DFT results

[PET-OMAD-S (machine-learned potential)] TaNb₂P₃ [Cc]: bulk modulus = 185 GPa
[EAM (force field)] PdNi₃ [P4/mmm]: bulk modulus = 156 GPa
[rVV10] Hg3Sb2S2Cl8 [C2/m]: bulk modulus = 28 GPa
[DFT-r2SCAN] Si3As4 [P-43m]: bulk modulus = 66 GPa
[PBE+D3(BJ)] Sr₂CaPbO [P4/mmm]: bulk modulus = 48 GPa
[MACE-MPA-0 (machine-learned potential)] In4GaAs2Sb3 [R3m]: bulk modulus = 45 GPa
[MACE-MPA-0 (machine-learned potential)] CoPd2Ni5Si8 [Pm]: bulk modulus = 160 GPa
[MACE-MPA-0+D3(BJ) (machine-learned potential)] GaAl2As2P [Cm]: bulk modulus = 89 GPa
[PET-OMat-S (machine-learned potential)] Ag₃Au₂Bi [R32]: bulk modulus = 84 GPa
[MACE-MPA-0 (machine-learned potential)] ScGaN₂ [P4/mmm]: bulk modulus = 192 GPa
[EAM (force field)] Co2PtAl [I4/mmm]: bulk modulus = 175 GPa
[SevenNet-l3i5+D3(BJ) (machine-learned potential)] beta-GaN: bulk modulus = 178 GPa; vs experimental value: GaN (wurtzite, P63mc): bulk modulus = 207 GPa (single crystal, X-ray diffraction)
[SevenNet-l3i5 (machine-learned potential)] NaAgBi2O6 [R3]: bulk modulus = 60 GPa
[PET-OMat-S (machine-learned potential)] Mg₃ZnGe₂Si₂N₈ [P1]: bulk modulus = 162 GPa
[DFT-PBE] cubic InP [F4̄3m]: bulk modulus = 60 GPa; vs experimental value: bulk modulus = 71 GPa (cubic)
[SevenNet-0 (machine-learned potential)] MgSiO₃ ilmenite: bulk modulus = 182 GPa; vs experimental value: bulk modulus = 208 GPa (Brillouin scattering)
[DFT-PBEsol] B4SbAs3 [P-43m]: bulk modulus = 129 GPa
[MACE-MPA-0+D3(BJ) (machine-learned potential)] ScInTa2O8 [P2]: bulk modulus = 171 GPa
[DFT-PBE] ScAlN2 [P4/mmm]: bulk modulus = 212 GPa
[PET-MAD-S 1.6 (machine-learned potential)] HfNF [P1̄]: bulk modulus = 115 GPa
[PBE+D3(BJ)] NbWMo₂S₈ [P6̄m2]: bulk modulus = 62 GPa
[r²SCAN+rVV10] CuGaSe2 [P-4m2]: bulk modulus = 74 GPa; vs experimental value: CuGaSe2 (chalcopyrite, I-42d): bulk modulus = 71 GPa
[DFT-PBE] Si₅Ge₃ [P4̄3m]: bulk modulus = 78 GPa
[MEAM (force field)] FeCo2Ni2 [C2/m]: bulk modulus = 203 GPa
[MACE-MPA-0 (machine-learned potential)] GeTiO₄ [Pmmm]: bulk modulus = 189 GPa
[PET-OMAD-S (machine-learned potential)] TiMo₃N₂ [Imm2]: bulk modulus = 266 GPa
[SevenNet-l3i5 (machine-learned potential)] La2Zr2O7 [Fd-3m]: bulk modulus = 157 GPa; vs experimental value: bulk modulus = 168 GPa (powder, synchrotron XRD in a diamond anvil cell)
[rigid-ion Morse (force field)] Ba₆SnSiO₁₀ [I4̄2m]: bulk modulus = 57 GPa
[DFT-PBE] ZnCdO2 [P-4m2]: bulk modulus = 109 GPa
[SevenNet-l3i5 (machine-learned potential)] MgZnF₄ [Cmmm]: bulk modulus = 94 GPa
[MACE-MPA-0+D3(BJ) (machine-learned potential)] HfSnSe2S2 [Cm]: bulk modulus = 33 GPa
[MACE-MPA-0 (machine-learned potential)] TiWGe2Si2 [C2]: bulk modulus = 175 GPa